formula; symmetry; system; functional; remark; result; experiment
stannite-type CZGeS; -; ε_[001] = +1.6%, uniaxial; HISS; -; "calculated direct gap Eg,dir 2.381 eV; strain energy 0.984 meV per atom; axial stress under uniaxial loading (tensile positive) 1.070 GPa"; unstrained Cu2ZnGeS4 (stannite, I-42m): band gap = 2.25 eV (300 K, direct)
LiTaO2; P63/mmc; -; r²SCAN; -; calculated direct gap Eg,dir 2.106 eV; -
Sb2O3 (diantimony trioxide); #14; -; GW (G0W0 from HSE06); -; calculated direct gap Eg,dir 3.939 eV; Sb2O3 (Pccn): band gap = 3.32 eV (powder, UV-Vis diffuse reflectance)
SnMg2Cs4Si; #38; -; GGA-PBEsol; -; calculated direct gap Eg,dir 0.311 eV; -
VCu3S3Se; #160; -; evGW0@r²SCAN; -; calculated direct gap Eg,dir 2.707 eV; -
Ga3AlPAs3; R3m; -2.4% biaxial strain in the (11-20) plane; r²SCAN+rVV10; -; calculated direct gap Eg,dir 1.324 eV; -
AuK3Se2; #167; -; MS-B86bl; -; calculated direct gap Eg,dir 2.628 eV; -
MgSr2BaTe4; #65; -; GGA-PBEsol; -; calculated direct gap Eg,dir 1.448 eV; -
wolframite-type scandium orthotantalate; #13; ε_[010] = -1%, uniaxial; evGW@r²SCAN; -; calculated direct gap Eg,dir 6.805 eV; -
Al2TeSe4; #87; ε_[110] = -1%, uniaxial; GGA-PBEsol; -; calculated direct gap Eg,dir 1.754 eV; -
TiOsIn2; F-43m; -; LAK; doubtful: the gap is so narrow that the bands may be crossed or inverted; calculated direct gap Eg,dir 0.092 eV; -
BSi2As; #122; (001) in-plane biaxial strain of +1.5%; evGW0@r²SCAN; -; calculated direct gap Eg,dir 0.638 eV; -